Simulation summary

- In2AlPSb2 (Cm), (010) surface, 6.6 Å film: PBEsol electron affinity (EA) 4.73 eV
- C40 VSi2, (0001) surface plane, film thickness 4.2 Å: PBEsol surface energy per unit area 2.32 J/m²
- ordered In0.5Ga0.5Se (No. 156), two-dimensional crystal, 2 monolayers: r²SCAN+D4 (remark: doubtful) ionization potential (IP) 6.04 eV
- altaite (PbTe), (110) surface plane, film thickness 11.4 Å: PBEsol electron affinity (EA) 4.30 eV [measured: PbTe (Fm-3m): electron affinity 4.6 eV (photoemission)]
- C49 TiSi2, Ga_Si defect (12-fold site), dopant: Ga, 5%: PBEsol mean density of states in a window of roughly ±0.4 eV centred on E_F 0.276 states/eV per atom
- TaNb3AsP3 (No. 25), V_Nb (q = 0) defect (next to 6 P), vs. pure elements, 32 atoms/cell: SevenNet-l3i5 (machine-learned potential) formation energy E_f 3.02 eV
- pseudobrookite-type MgTi2O5, (001) surface plane, film thickness 15.2 Å: PBE electron affinity (EA) 3.94 eV
- MgCd4HgSeS5 (No. 8): r2SCAN mean nearest-neighbour (NN) distance of selenium for a coordination number of 4 2.606 Å, mean nearest-neighbour (NN) distance of sulfur for a coordination number of 4 2.545 Å
- Hf3Zr3C2N2 (No. 1), N_i (q = 0) defect, calculated in a cell of 30 atoms: LDA mean density of states in a window of roughly ±0.4 eV centred on E_F 0.392 states/eV per atom
- H4NF (P63mc), neutral H vacancy (site 2 of 2), 36-atom cell, from the pure elements: PBE (remark: doubtful: the cell isn't fully relaxed) formation energy E_f 3.27 eV
- ZrSiO4 (No. 216), (110) surface plane, film thickness 5.8 Å: SevenNet-l3i5 (machine-learned potential) surface energy per unit area 1.30 J/m²
- IrCoCuAl3 (No. 99), Co_Al (q = 0) defect (next to 6 Al, 4 Co and 4 Ir), calculated in a cell of 24 atoms: LAK mean density of states in a window of roughly ±0.4 eV centred on E_F 0.258 states/eV per atom, spin polarization around the Fermi energy -19.40 %, largest on-site spin moment 2.148 Bohr magnetons
- CaSnF2I2 (No. 99), two-dimensional crystal, 2 monolayers: LDA (remark: doubtful) ionization potential (IP) 5.46 eV
- ScNbSi (No. 69): PET-OMAD-S (machine-learned potential) formation energy -0.69 eV/atom
- wurtzite GaP, (10-10) surface plane, film thickness 13.4 Å: revPBE surface energy per unit area 0.55 J/m² [measured: GaP (F-43m): surface energy 2 J/m² (single crystal, (111) face, indentation bend fracture)]
- Li2AuSn (No. 216), (110) surface plane, film thickness 6.8 Å: PET-OMat-S (machine-learned potential) surface energy per unit area 0.64 J/m²
- Ni2B (I4/mcm): PBE+rVV10L mean density of states in a window of roughly ±0.2 eV centred on E_F 0.628 states/eV per atom
- Li3Ga2 (No. 166), (0001) surface plane, film thickness 18.4 Å: PBEsol E_vac − E_F 4.35 eV
- Na2Li2TaNb3O12 (No. 146): PBE0 theoretical band gap 5.44 eV
- HfO2, film with its surfaces parallel to the (001) planes, approximately 8 Å thick, with W on the outermost Hf sites: PBE average nearest-neighbor distance ⟨d_NN⟩ 1.945 Å, vertical height h between the lowest and highest atoms 6.120 Å, shortest interatomic distance between a substituted site and the remainder of the film 1.871 Å
- LiCuAl10O16 (No. 10), V_Al (q = 0) defect (site 2 of 5), calculated in a cell of 28 atoms: PBEsol total spin moment per cell 3 Bohr magnetons, largest on-site spin moment 0.916 Bohr magnetons
- HgZn4SeS2Te2 (No. 160): PBEsol (remark: doubtful: the k-mesh, or the interpolation on it, may be too coarse) lattice parameter along the a axis 4.124 Å, length of lattice vector c 50.16 Å, density 5.802 g/cm^3, average nearest-neighbor distance ⟨d_NN⟩ 2.447 Å, mean nearest-neighbour (NN) distance of selenium for a coordination number of 4 2.479 Å, mean nearest-neighbour (NN) distance of sulfur for a coordination number of 4 2.416 Å
- MgIn2Sb (No. 8), (010) surface plane, film thickness 8.2 Å: PBEsol mean density of states in a window of roughly ±0.2 eV centred on E_F 0.391 states/eV per atom
- Ba3NBi (No. 194), (10-10) surface plane, film thickness 20.2 Å: PBE ionization potential (IP) 3.04 eV